Computed values

AgGaTe2 in I-42d, Cd substituting for Ga, 1 in 8 by PBEsol (remark: doubtful) => energy of substitution 0.38 eV
(110)-oriented Fe surface in #225, slab thickness = 12.0 Å by PBEsol (remark: doubtful) => surface energy σ 3.60 J m⁻² [experiment: Fe (δ, Im-3m): mean surface energy 2.22 J/m² (high temperature, near melting point)]
TaWMo2P4 in #25, B atom occupying a P lattice site (BP) (next to 2 Mo and 4 Ta), dopant: B, 6.25% by LDA => near-Fermi-level density of states (DOS, window half-width ≈ 0.4 eV) 0.371 states/eV per atom
(11-20)-oriented ordered ZnS0.75Se0.25 surface in #156, slab thickness = 9.5 Å by LDA => ionization potential 6.09 eV
monoclinic CoSb2 in P21/c, (001) surface, 11.5 Å film by r2SCAN => near-Fermi-level density of states (DOS, window half-width ≈ 0.2 eV) 0.403 states/eV per atom
(001)-oriented FeSi-type CrSi surface, slab thickness = 9.1 Å by LDA (remark: doubtful) => computed band gap Eg 0.00 eV [experiment: bulk CrSi (P213): band gap 0 eV (metallic, no gap)]
Bi2O2ClBr in #11, isolated sheet, 2L by HSE06@PBE => computed band gap Eg 3.34 eV
α-CuInSe2, Sn atom occupying an In lattice site (SnIn), 1 out of 8 by PET-MAD-S 1.6 (machine-learned potential) => energy of substitution 1.21 eV
Na2HPO4 in P21 by HSE06@PBE => computed largest energy gap near the Fermi level 6.839 eV, computed energy gap between occupied and unoccupied states 6.839 eV
ordered AlAs0.5Sb0.5 in #156 by PET-OMat-S (machine-learned potential) => Hill-averaged shear modulus GH 31.99 GPa, E_Hill 80.79 GPa, C11 102.6 GPa, C12 38.38 GPa, C13 27.99 GPa, C33 117.0 GPa
(001)-oriented Al2SiO5 surface in #63, slab thickness = 13.6 Å by HSE06@PBE => ionization potential 9.20 eV
(100)-oriented TiCuAl2 surface in #31, slab thickness = 8.2 Å by PBEsol => mean NN distance 2.579 Å, film thickness t from the outermost nuclear positions 6.459 Å, shortest interatomic distance 2.524 Å
(111)-oriented Rh surface, slab thickness = 4.4 Å by PBEsol => E_vac − EF 5.31 eV [experiment: work function 5.46 eV (single crystal, (111) face, recommended value from a review of measurements)]
Pb4SeS3, sheet by PBEsol (remark: doubtful) => ionization potential 4.39 eV
Ga2ScAl3B2N8 in #8 by PBE => mean interatomic distance between aluminum and its 4 nearest neighbouring atoms 1.920 Å, mean interatomic distance between scandium and its 4 nearest neighbouring atoms 2.075 Å
(100)-oriented baddeleyite-type TiO2 surface, slab thickness = 4.7 Å by PBEsol => surface energy σ 1.06 J m⁻² [experiment: TiO2 (rutile, P42/mnm): mean surface energy 2.2 J/m² (calorimetry)]
W2MoS3Se3 in #8, isolated sheet, 1-layer by HSE06@PBE => computed band gap Eg 2.31 eV
GeSc2Se2Te2 in #160, neutral missing Sc atom (VSc) (next to 3 Se and 3 Te), vs. pure elements, 28 atoms/cell by PET-MAD-S 1.6 (machine-learned potential) (remark: doubtful: it includes the strain energy of another functional's geometry) => energy of formation 3.64 eV
GeBi2Te4 in R-3m by rVV10 => lattice parameter along the a axis 4.431 Å, c 41.91 Å, crystal density 6.996 g/cc, mean NN distance 3.091 Å, average interlayer spacing 13.97 Å [experiment: a = 4.318, c = 41.217 Å (300 K, powder XRD), density 7.512 g/cm³ (trigonal, calculated from X-ray cell)]
(11-20)-oriented LaYO3 surface in #156, slab thickness = 5.7 Å by PBE0@PBE => electron affinity 0.82 eV
(100)-oriented WGeSi surface in #107, slab thickness = 4.9 Å by optB86b-vdW => near-Fermi-level density of states (DOS, window half-width ≈ 0.2 eV) 0.477 states/eV per atom
Ni2GeSi in Pmc21, (010) surface, 17.2 Å film by LDA => E_vac − EF 4.67 eV
(100)-oriented Zr5C2N3 surface in #12, slab thickness = 14.6 Å by r2SCAN (remark: doubtful: it includes the strain energy of another functional's geometry) => surface energy σ 1.99 J m⁻²
SiGe in P2/m, C substituting for Ge (next to 1 Ge and 3 Si), 1 in 12 by PBE => energy of substitution 1.92 eV
AlRu, thin film exposing the (110) face, ~8 Å thick, outermost Al replaced by Zr by LDA => near-Fermi-level density of states (DOS, window half-width ≈ 0.2 eV) 0.744 states/eV per atom
CdZn2O3 in Imm2, Cu substituting for Zn, 1 in 10 by PBEsol => lattice parameter along the a axis 3.343 Å, cell parameter along the b axis 10.12 Å, c 4.607 Å, mean dopant–neighbour distance over the 4 closest atoms 1.962 Å, volume change per atom -0.344 %
In2S3 in R-3m, sheet, 2 layers by PBE+D3(BJ) => ionization potential 6.68 eV
Ca2Mg4AsN3 in #1, Na atom occupying a Ca lattice site (NaCa) (5-fold site), 1 out of 6 by r2SCAN => lattice parameter along the a axis 3.547 Å, cell parameter along the b axis 6.739 Å, c 7.500 Å, mean dopant–neighbour distance over the 5 closest atoms 2.688 Å, volume change per atom -0.689 %
HfSTe in P3m1, neutral Hf vacancy, 27-atom cell by PBE => near-Fermi-level density of states (DOS, window half-width ≈ 0.4 eV) 0.271 states/eV per atom
LiZnP in F-43m, (110) surface, 6.1 Å film by PBE => electron affinity 3.47 eV
(110)-oriented ordered Sn0.5Ge0.5 surface in #216, 10.8 Å thick hydrogen-passivated film by MS2 => computed minimum direct energy gap 0.844 eV
(001)-oriented Ni3Ga4 surface in #12, slab thickness = 4.6 Å by r2SCAN+rVV10 => E_vac − EF 4.55 eV